Simulation summary

[HSE06+D3(BJ)] antimony(III) sulfide (Sb₂S₃) in P1̄, Se_S (site 1 of 6), 1 in 24: calculated largest spacing between adjacent energy levels near the Fermi level = 2.281 eV, calculated occupied-unoccupied gap = 2.281 eV; vs measured: undoped Sb2S3 (orthorhombic): band gap = 1.7 eV (0 K, approximate)
[hybrid DFT (HSE06)] YSc4AlN6 in Pmm2, neutral N vacancy (site 2 of 6), 48-atom cell: calculated largest spacing between adjacent energy levels near the Fermi level = 0.972 eV, calculated occupied-unoccupied gap = 0.000 eV
[HISS] La₃Ni₇Cu₂ in C2/m, (100) slab, 12.3 Å film: E_vac − E_F = 3.3 eV
[PET-OMat-S (machine-learned potential)] AgAl in Pmmn: mean atomic volume = 17 Å^3/atom; vs measured: AgAl (R-3m): volume = 17.18 Å³/atom (diffraction)
[DFT (PBEsol)] Li₂Bi₂ZrO₄Se₂ in I4/mmm: mean atomic volume = 15 Å^3/atom
[hybrid DFT (HSE06)] ordered Mg₀.₅Zn₀.₅S₀.₂₅Te₀.₇₅ in Pm, I_S, 1 in 4: calculated largest spacing between adjacent energy levels near the Fermi level = 2.267 eV, calculated occupied-unoccupied gap = 0.000 eV
[DFT (r2SCAN)] V₂Pt in Fmmm, (001) slab, 11.7 Å film: density of electronic states g(E) within roughly 0.2 eV on either side of the Fermi level = 1.373 states/eV per atom
[DFT (r2SCAN)] MgInAl in I4mm, In_Mg×, 27-atom cell, from the pure elements (remark: doubtful): formation energy = 0.3 eV
[HSE03] Cd₃TeSe₂ in C2 (remark: doubtful): calculated VBM–CBM gap = 0.8 eV
[HSE03] La₄In₂O in I4/mmm: density of electronic states g(E) within roughly 0.2 eV on either side of the Fermi level = 0.518 states/eV per atom
[mBEEF] BeZnSe₂ in Pmc2₁: mean atomic volume = 20 Å^3/atom
[r²SCAN+rVV10] MoReS₃Te in Pm: cell parameter a = 5.622 Å, lattice parameter b = 3.232 Å, c = 13.19 Å
[r²SCAN+SOC] La₂Au₃Ag in Fmmm, In_Au (site 1 of 2), 1 in 18: density of electronic states g(E) within roughly 0.4 eV on either side of the Fermi level = 0.679 states/eV per atom
[vdW-DF-C09] Rb₄OBr₂ in I4/mmm (remark: doubtful: it includes the strain energy of another functional's geometry): heat of formation = -1.8 eV atom⁻¹
[rev-vdW-DF2] HfSnSe₂Te₂ in P3m1: density of electronic states g(E) within roughly 0.4 eV on either side of the Fermi level = 0.310 states/eV per atom
[hybrid DFT (HSE06)] alpha-cuprous aluminum tetrabromide, (101) slab, 10.0 Å film: mean nearest-neighbor separation = 2.327 Å, film thickness t from the outermost nuclear positions = 8.915 Å, shortest interatomic contact = 2.252 Å
[DFT (PBEsol)] ordered Mg₀.₅Cd₀.₅S in Pna2₁: heat of formation = -1.0 eV atom⁻¹
[DFT (LDA)] Al₂Se₅ in C2/m, 2D sheet, 1 layer: EA = 4.1 eV
[PET-OMat-S (machine-learned potential)] Ti5Ru4Ga in P4/mmm, (110) surface, 4.3 Å film: specific surface energy = 2.0 J/m^2
[hybrid DFT (HSE06)] In₅Ga₂As₇ in I4̄m2, Ga_In× (site 1 of 3), 28-atom cell, from the pure elements (remark: doubtful: it includes the strain energy of another functional's geometry): formation energy = -0.1 eV
[N12-SX] lanthanum orthotantalate (LaTaO₄) in I4₁/a, (001) slab, 8.6 Å film: EA = 1.8 eV
[HSE06@PBE] BiSb₃SeTe₅, 2D sheet: calculated largest spacing between adjacent energy levels near the Fermi level = 1.122 eV, calculated occupied-unoccupied gap = 1.122 eV
[DFT (r2SCAN)] KSrRhH₆ in F4̄3m, V_Rh×, 36-atom cell, from the pure elements: formation energy = 4.9 eV
[vdW-DF-C09] Zr₂TaSi₂ in P4/mbm, (100) slab, 10.2 Å film: density of electronic states g(E) within roughly 0.2 eV on either side of the Fermi level = 0.899 states/eV per atom